DFT (PBEsol) predicts that AgCuRu in P3m1 has an elastic constant C13 of 113.2 GPa, an elastic constant C33 of 292.4 GPa, an elastic constant C44 of 57.44 GPa, a Drude plasma energy (mean over directions) of 6.290 eV, a Drude plasma energy (in the basal plane) of 6.858 eV and a Drude plasma energy (along c) of 4.964 eV. r2SCAN meta-GGA predicts that RhNiAl₂ in P4/mmm, No. 123 has an elastic constant C13 of 161.7 GPa, an elastic constant C33 of 253.8 GPa, an elastic constant C44 of 127.4 GPa, a Poisson's ratio (Hill average) of 0.298, a longitudinal speed of sound in a polycrystal of 6.629 km/s and a transverse speed of sound in a polycrystal of 3.556 km/s. DFT (PBEsol) gives TaRhCoAl in P4mm, No. 99 an elastic constant C13 of 173.3 GPa, an elastic constant C33 of 336.0 GPa, an elastic constant C44 of 128.8 GPa, a Drude plasma energy (mean over directions) of 5.310 eV, a Drude plasma energy (in the basal plane) of 5.206 eV and a Drude plasma energy (along c) of 5.511 eV. DFT (PBEsol) gives YGaN₂ in P4̄m2, No. 115 (-2% (001) biaxial strain) an elastic constant C13 of 123.8 GPa, an elastic constant C33 of 208.3 GPa, an elastic constant C44 of 13.80 GPa, an energy relative to the unstrained cell of 5.379 meV/atom, a mean in-plane stress, positive in tension of -2.939 GPa and a Poisson's ratio (Hill average) of 0.416. r2SCAN meta-GGA predicts that Ti2CuAl in P4/mmm has an elastic constant C13 of 112.2 GPa, an elastic constant C33 of 175.2 GPa, an elastic constant C44 of 102.6 GPa, a Drude plasma energy (mean over directions) of 3.709 eV, a Drude plasma energy (in the basal plane) of 3.990 eV and a Drude plasma energy (along c) of 3.070 eV. r2SCAN meta-GGA predicts that WMoC in R3m, No. 160 has an elastic constant C13 of 226.0 GPa, an elastic constant C33 of 544.8 GPa, an elastic constant C44 of 109.9 GPa, a Drude plasma energy (mean over directions) of 6.266 eV, a Drude plasma energy (in the basal plane) of 6.679 eV and a Drude plasma energy (along c) of 5.347 eV. DFT (PBEsol) predicts that hexagonal VB₂ (at a pressure of 15 GPa) has an elastic constant C13 of 178.0 GPa, an elastic constant C33 of 595.4 GPa, an elastic constant C44 of 285.4 GPa, a Poisson's ratio (Hill average) of 0.180, a longitudinal speed of sound in a polycrystal of 11.64 km/s and a transverse speed of sound in a polycrystal of 7.268 km/s. DFT (PBEsol) gives AlB2-type NbB₂ in P6/mmm, No. 191 an elastic constant C13 of 190.4 GPa, an elastic constant C33 of 478.6 GPa, an elastic constant C44 of 236.6 GPa, a Poisson's ratio (Hill average) of 0.204, a longitudinal speed of sound in a polycrystal of 9.285 km/s and a transverse speed of sound in a polycrystal of 5.659 km/s. DFT (PBEsol) predicts that Al3Ag in P4/mmm (on the lattice of Ru3Ag) has an elastic constant C13 of 113.0 GPa, an elastic constant C33 of 248.8 GPa, an elastic constant C44 of 71.06 GPa, a Drude plasma energy (mean over directions) of 9.152 eV, a Drude plasma energy (in the basal plane) of 9.868 eV and a Drude plasma energy (along c) of 7.517 eV. DFT (PBEsol) predicts that TiVCN in P3m1, No. 156 has an elastic constant C13 of 152.3 GPa, an elastic constant C33 of 633.3 GPa, an elastic constant C44 of 101.8 GPa, a Drude plasma energy (mean over directions) of 3.331 eV, a Drude plasma energy (in the basal plane) of 2.780 eV and a Drude plasma energy (along c) of 4.222 eV. DFT (PBEsol) gives NbCo₂Al in P4/mmm, No. 123 an elastic constant C13 of 158.3 GPa, an elastic constant C33 of 318.5 GPa, an elastic constant C44 of 122.5 GPa, a Drude plasma energy (mean over directions) of 5.285 eV, a Drude plasma energy (in the basal plane) of 5.245 eV and a Drude plasma energy (along c) of 5.367 eV. DFT (PBEsol) gives AlB2-type YB₂ in P6/mmm, No. 191 an elastic constant C13 of 86.44 GPa, an elastic constant C33 of 350.8 GPa, an elastic constant C44 of 172.2 GPa, a Poisson's ratio (Hill average) of 0.145, a longitudinal speed of sound in a polycrystal of 8.659 km/s and a transverse speed of sound in a polycrystal of 5.581 km/s. DFT (PBEsol) predicts that ordered Mg₀.₅Zn₀.₅Se in P6₃mc, No. 186 has an elastic constant C13 of 35.96 GPa, an elastic constant C33 of 98.78 GPa, an elastic constant C44 of 15.85 GPa, a Poisson's ratio (Hill average) of 0.339, a longitudinal speed of sound in a polycrystal of 4.393 km/s and a transverse speed of sound in a polycrystal of 2.168 km/s. DFT (PBEsol) gives TiSiC2 in P-4m2 an elastic constant C13 of 138.2 GPa, an elastic constant C33 of 300.3 GPa, an elastic constant C44 of 47.24 GPa, a Poisson's ratio (Hill average) of 0.363, a longitudinal speed of sound in a polycrystal of 8.627 km/s and a transverse speed of sound in a polycrystal of 4.006 km/s. DFT (PBEsol) gives Mo₂AsN in P6̄m2, No. 187 an elastic constant C13 of 203.5 GPa, an elastic constant C33 of 527.9 GPa, an elastic constant C44 of 149.1 GPa, a Drude plasma energy (mean over directions) of 5.110 eV, a Drude plasma energy (in the basal plane) of 4.371 eV and a Drude plasma energy (along c) of 6.335 eV. DFT (PBEsol) gives L10 AuCu an elastic constant C13 of 167.9 GPa, an elastic constant C33 of 181.2 GPa, an elastic constant C44 of 79.15 GPa, a Poisson's ratio (Hill average) of 0.402, a longitudinal speed of sound in a polycrystal of 3.824 km/s and a transverse speed of sound in a polycrystal of 1.546 km/s. DFT (PBEsol) gives ScTaO₄ in I4̄m2, No. 119 an elastic constant C13 of 123.9 GPa, an elastic constant C33 of 188.9 GPa, an elastic constant C44 of 32.69 GPa, a Poisson's ratio (Hill average) of 0.358, a longitudinal speed of sound in a polycrystal of 6.411 km/s and a transverse speed of sound in a polycrystal of 3.016 km/s. SCAN gives BAl₂P₂As in I4̄m2, No. 119 an elastic constant C13 of 67.33 GPa, an elastic constant C33 of 197.8 GPa, an elastic constant C44 of 71.58 GPa, a Poisson's ratio (Hill average) of 0.243, a Vickers hardness (empirical estimate) of 9.397 GPa and a longitudinal speed of sound in a polycrystal of 7.686 km/s. DFT (PBE) gives hcp Mg an elastic constant C13 of 22.43 GPa, an elastic constant C33 of 70.52 GPa, an elastic constant C44 of 22.67 GPa, a Poisson's ratio (Hill average) of 0.259, a longitudinal speed of sound in a polycrystal of 6.200 km/s and a transverse speed of sound in a polycrystal of 3.537 km/s. As measured, it has a C13 of 21.7 GPa (experimental value quoted from the AIP Handbook), a C33 of 61.7 GPa (experimental value quoted from the AIP Handbook), a C44 of 16.4 GPa (experimental value quoted from the AIP Handbook), a Poisson's ratio of 0.29 (hcp, polycrystal), a longitudinal speed of sound of 5.77 km/s (polycrystal, 295 K) and a transverse speed of sound of 3050 m/s (298 K, annealed). DFT (PBEsol) gives ordered Sc₀.₅In₀.₅N in P3m1, No. 156 an elastic constant C13 of 114.8 GPa, an elastic constant C33 of 111.7 GPa, an elastic constant C44 of 60.14 GPa, a Poisson's ratio (Hill average) of 0.353, a longitudinal speed of sound in a polycrystal of 5.852 km/s and a transverse speed of sound in a polycrystal of 2.790 km/s. DFT (PBEsol) gives WVN₂ in P6̄m2, No. 187 an elastic constant C13 of 188.8 GPa, an elastic constant C33 of 855.0 GPa, an elastic constant C44 of 205.6 GPa, a Drude plasma energy (mean over directions) of 5.417 eV, a Drude plasma energy (in the basal plane) of 5.247 eV and a Drude plasma energy (along c) of 5.741 eV. DFT (PBEsol) gives TaW₂ in I4/mmm, No. 139 an elastic constant C13 of 190.2 GPa, an elastic constant C33 of 455.5 GPa, an elastic constant C44 of 122.0 GPa, a Drude plasma energy (mean over directions) of 6.916 eV, a Drude plasma energy (in the basal plane) of 7.102 eV and a Drude plasma energy (along c) of 6.530 eV. DFT (PBEsol) gives wurtzite AlN in P6₃mc, No. 186 (+1% (0001) biaxial strain) an elastic constant C13 of 103.8 GPa, an elastic constant C33 of 328.1 GPa, an elastic constant C44 of 114.4 GPa, an energy relative to the unstrained cell of 2.836 meV/atom, a mean in-plane stress, positive in tension of 4.344 GPa and a Poisson's ratio (Hill average) of 0.243. Measurements on unstrained AlN (P63mc) find a C44 of 118 GPa. Measurements on unstrained AlN (hexagonal, P63mc) find a Poisson's ratio of 0.25 (ceramic). Measurements on unstrained AlN (wurtzite, P63mc) find a C13 of 99 GPa (298 K) and a C33 of 395 GPa. DFT (PBEsol) predicts that MgCu2 in P6/mmm has an elastic constant C13 of 52.76 GPa, an elastic constant C33 of 123.4 GPa, an elastic constant C44 of 31.12 GPa, a Drude plasma energy (mean over directions) of 8.603 eV, a Drude plasma energy (in the basal plane) of 8.661 eV and a Drude plasma energy (along c) of 8.486 eV.